Computed values

When a 2D form of rhombohedral SiSb2Te4 (R-3m, #166) (1 layer) is calculated with DFT-LDA (remark: doubtful: it includes the strain energy of another functional's geometry), the energy of formation is 0.01 eV per atom. We ran HSE06 hybrid DFT on monoclinic Ca2WO5 (C2, #5) and found that its calculated band gap is 5.17 eV. When the (001) surface plane of tetragonal HfGaAl (P4/nmm, #129) (14.0 Å film) is calculated with GGA-PBEsol, the density of states within about 0.2 eV of the Fermi level is 0.562 states/eV per atom. When the (010) surface plane of monoclinic Sc2GaAlN4 (C2/m, #12) (6.1 Å film) is calculated with HSE06 hybrid DFT, the surface energy is 2.35 J/m². We ran MS0 on the (11-20) surface plane of trigonal Mg7In2 (P-31m, #162) (11.0 Å film) and found that its work function is 3.60 eV. We ran HSE06 hybrid DFT on monoclinic InGaAl4As6 (Cm, #8) and found that its calculated widest gap near the Fermi level is 1.858 eV and its calculated gap between filled and empty levels is 1.858 eV. When a substitutional gold impurity at the mercury site in rhombohedral HgRhF6 (R-3, #148) (1 in 4) is calculated with GGA-PBEsol, the density of states within about 0.4 eV of the Fermi level is 0.612 states/eV per atom, the spin polarisation near the Fermi level is -47.86 %, the net spin moment of the cell is 4.979 μB and the largest spin moment on one atom is 0.626 μB. When Sb3Te4 (Cmmm) is calculated with GGA-PBEsol, the density of states within about 0.4 eV of the Fermi level is 0.375 states/eV per atom. We ran GGA-PBEsol on a substitutional antimony impurity at the silicon site in tetragonal ZnIn6SiN8 (P-42m, #111) (1 in 4) (remark: doubtful) and found that its substitution energy is 3.98 eV. We ran GGA-PBEsol on a neutral palladium interstitial in monoclinic Ba2SrPd9 (C2/m, #12) (36-atom cell) (remark: doubtful: it relaxed to a cell whose proportions differ from the given one's by over 8%) and found that its density of states within about 0.4 eV of the Fermi level is 0.674 states/eV per atom. When SrPtGa (P-6m2) is calculated with r2SCAN meta-GGA, the lattice constant a is 4.313 Å and the lattice constant c is 4.522 Å. When the (11-20) surface plane of trigonal Cd2HgSSe2 (P3m1, #156) (4.3 Å film) is calculated with HISS, the ionization potential is 6.48 eV. When CsTl3Cd2Ti2O8 (P-4) is calculated with MACE-MPA-0 (machine-learned potential), the volume is 19.8 Å³ per atom. We ran HSE06 hybrid DFT on Se substituting for S in Cd5STe4 (I-4m2) (1 in 5) and found that its calculated widest gap near the Fermi level is 1.416 eV and its calculated gap between filled and empty levels is 1.416 eV. When a substitutional bromine impurity at the sulfur site (site 3 of 4) in trigonal Zn8S4Se3Te (P3m1, #156) (1 in 12) is calculated with GGA-PBEsol, the substitution energy is 1.58 eV. We ran r2SCAN meta-GGA on tetragonal LaY3Pd12 (P4/mmm, #123) and found that its density of states within about 0.4 eV of the Fermi level is 0.423 states/eV per atom. We ran DFT-LDA on a substitutional silver impurity at the copper site in tetragonal Au5CuBi (P4/mmm, #123) (1 in 4) and found that its density of states within about 0.4 eV of the Fermi level is 0.365 states/eV per atom. When the (100) surface plane of orthorhombic In2Ga3P4As (Imm2, #44) (6.0 Å film) is calculated with HSE06 hybrid DFT, the electron affinity is 4.64 eV. We ran GGA-PBEsol on orthorhombic TaNb5Ga2N2 (Amm2, #38) and found that its energy of formation is -0.80 eV per atom. We ran GGA-PBEsol on the (11-20) surface plane of rhombohedral CoPtNiAl (R3m, #160) (4.0 Å film) and found that its surface energy is 1.99 J/m². When monoclinic Se2PtS6 (C2/m, #12) is calculated with r2SCAN+D3(BJ), the mean electron mass is 0.48 electron masses. We ran WC on a 2D form of SnS and found that its electron affinity is 3.22 eV. When the (110) surface plane of tetragonal TaPdZn2 (P4/mmm, #123) (4.1 Å film) is calculated with HSE12 (remark: doubtful: the k-mesh, or the interpolation on it, may be too coarse), the density of states within about 0.2 eV of the Fermi level is 0.406 states/eV per atom. When InGa2Al3Sb2P4 (P1) is calculated with vdW-DF2 (remark: doubtful: it includes the strain energy of another functional's geometry), the energy of mixing from InGa2Al3Sb6 and InGa2Al3P6 in the R3 structure is 48.34 meV/atom. We ran HSE06+D3 on a 2D form of orthorhombic CaO4Cl2 (Ccce, #68) (2 layers) and found that its mean distance to the nearest neighbour is 1.681 Å, its height between the outermost atoms is 10.79 Å and its mean spacing of the layers is 6.526 Å. When a substitutional magnesium impurity at the palladium site in orthorhombic TaPd2 (Immm, #71) (1 in 18) is calculated with HSE06 hybrid DFT, the density of states within about 0.4 eV of the Fermi level is 0.452 states/eV per atom. When the (100) surface plane of tetragonal Ca6GaAl (I4/mmm, #139) (5.2 Å film) is calculated with GGA-PBEsol, the surface energy is 0.60 J/m². When a substitutional mercury impurity at the gallium site in hexagonal Ti4GaSiC2 (P-6m2, #187) (1 in 4) is calculated with DFT-LDA, the density of states within about 0.4 eV of the Fermi level is 0.406 states/eV per atom. When orthorhombic Mg2GeO4 (Cmc21, #36) is calculated with GGA-PBEsol, the volume is 9.4 Å³ per atom. In experiments on Mg2GeO4 (Fd-3m), the volume is 10.01 Å³/atom (diffraction). When a 2D form of WMoS2Te2 is calculated with DFT-LDA (remark: doubtful), the electron affinity is 3.50 eV. We ran HSE06 hybrid DFT on a substitutional yttrium impurity at the lanthanum site in rhombohedral LaCoO3 (R-3c, #167) (1 in 8) and found that its calculated widest gap near the Fermi level is 2.726 eV and its calculated gap between filled and empty levels is 2.726 eV. Experiment gives undoped LaCoO3 (rhombohedral distorted perovskite, R-3c) a band gap of 0.6 eV. When the (001) surface plane of orthorhombic Nb6Mo5Al (Immm, #71) (20.3 Å film) is calculated with r2SCAN+SOC, the work function is 4.77 eV.